Simulation summary

According to AM05, BiVSe4 (space group P-6m2, no. 187) has a density of states N(E) averaged over approximately EF ± 0.2 eV of 0.575 states/eV per atom, a spin polarisation near the Fermi level of -20.97 % and a largest local magnetic moment (spin contribution) of 0.961 μ_B.
According to PBE, TbZn2Ga (space group Fm-3m, no. 225) has a magnetic moment per atom of 1.6 μB/atom.
At the LDA level, CuAu3 (space group Pm-3m, no. 221) (constrained to the LiAu3 lattice) (remark: doubtful) shows a density of states N(E) averaged over approximately EF ± 0.2 eV of 0.234 states/eV per atom and a ⟨vF⟩ of 9.001 10⁵ m/s.
According to WC, HgI (space group Fm-3m, no. 225) has a density of states N(E) averaged over approximately EF ± 0.2 eV of 0.616 states/eV per atom and a ⟨vF⟩ of 6.643 10⁵ m/s.
At the HSE06@PBE level, HgBrI (space group P-4m2, no. 115) (constrained to the HgClI lattice) shows a calculated minimum direct energy gap of 1.698 eV. Measurements on unstrained HgBrI (alloy, Cmc21) find a band gap of 2.7 eV (approximate absorption edge from UV-vis diffuse reflectance).
At the PBE level, a free-standing 2D crystal of CrTaSe4 shows a magnetic moment per atom of 0.4 μB/atom.
According to PBE, LuScTa2O8 (space group P2, no. 3) (uniaxial strain ∥ [001]: +1.5%) has a cell parameter a of 4.906 Å, a length of lattice vector b of 5.776 Å, a c of 5.294 Å, a D_calc of 7.865 g/cm3, a mean nearest-neighbor separation of 1.983 Å and a distance from lutetium to the closest atom in its first coordination shell of 2.189 Å.
According to MACE-MPA-0 (machine-learned potential), CsCl-type NiAl (-0.5% equibiaxial strain in (001)) has a lowest optical phonon frequency at Γ (imaginary shown as negative) of 276.6 cm^-1.
According to PET-MAD-S 1.6 (machine-learned potential), HfCoNiSi2 (space group I-4m2, no. 119) (-1.6% equibiaxial strain in (001)) has a strain energy per atom of 5.795 meV per atom and a mean in-plane stress σ∥ (positive = tensile) of -4.509 GPa.
According to LDA, Ga2B2N3As (space group P-6m2, no. 187) has a hole eff. mass (directional harmonic avg.) of 0.165 m0.
At the PET-MAD-S 1.6 (machine-learned potential) level, BaZnOSe (space group Pm, no. 6) (+1.5% equibiaxial strain in (001)) shows an atomic volume of 23 A^3/atom.
At the PBEsol level, MgGaAlO4 (space group Imma, no. 74) shows a formation energy from the elements of -2.7 eV/atom.